compound & space group & system & method & remark & result & experiment \\
\hline
Mn2FeGe & Ama2 & - & GGA-PBE & - & near-Fermi-level density of states (DOS, window half-width ≈ 0.2 eV) 0.776 states/eV per atom; electron spin polarization in an energy window around E_F 14.01 %; largest local spin magnetic moment μ_spin 1.722 μB & - \\
BiAs & F-43m & - & GGA-PBE & - & near-Fermi-level density of states (DOS, window half-width ≈ 0.2 eV) 0.469 states/eV per atom; relative energy vs. the R3m polymorph 262.9 meV per atom & - \\
AgC6 & P6/mmm & on the lattice of CuC6 & GFN1-xTB (tight binding) & - & near-Fermi-level density of states (DOS, window half-width ≈ 0.2 eV) 0.331 states/eV per atom & - \\
ε-Cu₃Sn & Pmmn, #59 & - & RPBE & - & near-Fermi-level density of states (DOS, window half-width ≈ 0.2 eV) 0.255 states/eV per atom & - \\
antiperovskite Mn3AlN & Pm-3m & - & SCAN & doubtful & cell volume per atom 12.0 A^3/atom & - \\
rhombohedral K₄PbCS & R3m, #160 & - & PBE+D3(BJ) & - & hole conductivity effective mass (directional harmonic mean) 4.963 m0 & - \\
orthorhombic Na₂KS₃ & Amm2, #38 & - & vdW-DF-cx & - & theoretical band gap 1.09 eV & - \\
orthorhombic Sr₂HfTiO₆ & Amm2, #38 & -1% biaxial strain in the (001) plane & GGA-PBEsol & - & cell volume per atom 12.8 A^3/atom & - \\
cubic Lu₂ZnS₄ & Fd3̄m, #227 & - & HSE06@PBE & - & theoretical lowest direct bandgap 1.736 eV & Lu2ZnS4 (olivine type, Pnma): band gap 3.7 eV \\
orthorhombic MnFeNi₂ & Pmmm, #47 & -2% biaxial strain in the (100) plane & GGA-PBE & - & maximum first-shell Mn–neighbour separation r_max 2.672 Å; ε_⊥ (normal to the (100) plane) 1.772 % & - \\
tetragonal HfNbRu₂Mo₄ & P4/mmm, #123 & - & SevenNet-0 (machine-learned potential) & - & B_0 231 GPa & - \\
monoclinic SnSSe & Pc, #7 & - & r²SCAN & - & theoretical band gap 1.85 eV & SnSSe (alloy, P-3m1): band gap 1.59 eV (nanostructure, diffuse reflectance) \\
cubic ZrTaCl₆ & Fm3̄m, #225 & - & GGA-PBE & - & theoretical band gap 0.00 eV & - \\
tetragonal ordered Zr₀.₅Ti₀.₅N & P4/mmm, #123 & - & PET-OMAD-S (machine-learned potential) & - & relative energy vs. the C2/m polymorph 14.50 meV per atom & - \\
fcc magnesium & - & - & GGA-PBE & - & near-Fermi-level density of states (DOS, window half-width ≈ 0.2 eV) 0.492 states/eV per atom; avg. Fermi velocity v_F 10.96 10⁵ m/s; Hill-averaged shear modulus G_H 14.42 GPa; Young's modulus (Voigt–Reuss–Hill average) 38.09 GPa; stiffness matrix element C11 45.09 GPa; stiffness matrix element C12 30.74 GPa & Mg (P63/mmc): shear modulus 17 GPa (298 K, annealed), Young's modulus 43.6 GPa \\
monoclinic ScGaO₃ & C2/m, #12 & +2.25% shear strain between [001] and [010] & GGA-PBEsol & - & mean nearest-neighbour distance 1.888 Å; shortest Ga–neighbor distance in the first coordination shell 1.838 Å; maximum first-shell Ga–neighbour separation r_max 1.866 Å & - \\
tetragonal ordered HgBr₀.₅I₀.₅ & I4mm, #107 & +2% biaxial strain in the (110) plane & LDA & - & theoretical lowest direct bandgap 1.946 eV & - \\
trigonal ordered HfS₁.₅Se₀.₅ & P3m1, #156 & - & PBE+D3(BJ) & - & cell volume per atom 22.2 A^3/atom & - \\
tetragonal Cs₂RbI₃ & I4/mmm, #139 & +3% uniaxial strain along [001] & PBE+D3(BJ) & - & strain energy 3.432 meV per atom; uniaxial stress σ (positive in tension) 0.630 GPa & - \\
monoclinic Cd₃Zn₂S₃Se₂ & Cm, #8 & - & PET-OMAD-S (machine-learned potential) & - & Hill-averaged shear modulus G_H 21.05 GPa; Young's modulus (Voigt–Reuss–Hill average) 56.60 GPa; Poisson's ratio (Voigt–Reuss–Hill average) 0.344; polycrystalline P-wave velocity 4.179 km/s; speed of sound (shear waves, polycrystal) 2.035 km/s; Debye characteristic temperature from elastic data 237.3 K & - \\
trigonal MgBe₂P₂ & P3̄m1, #164 & - & GGA-PBEsol & - & theoretical band gap 0.56 eV & - \\
monoclinic Bi₄OSe₄Te & Cm, #8 & - & PBE+D3(BJ) & - & formation energy from the elements -0.44 eV atom⁻¹ & - \\
monoclinic InGaAlP₃ & Cm, #8 & - & HSE06@PBE & - & theoretical band gap 2.24 eV & - \\
trigonal lithium zirconium nitride (Li₂ZrN₂) & P3̄m1, #164 & +3% uniaxial strain along [11-20], other dimensions held & GGA-PBEsol & without LO-TO splitting & top zone-centre optical mode 610 cm^-1 & - \\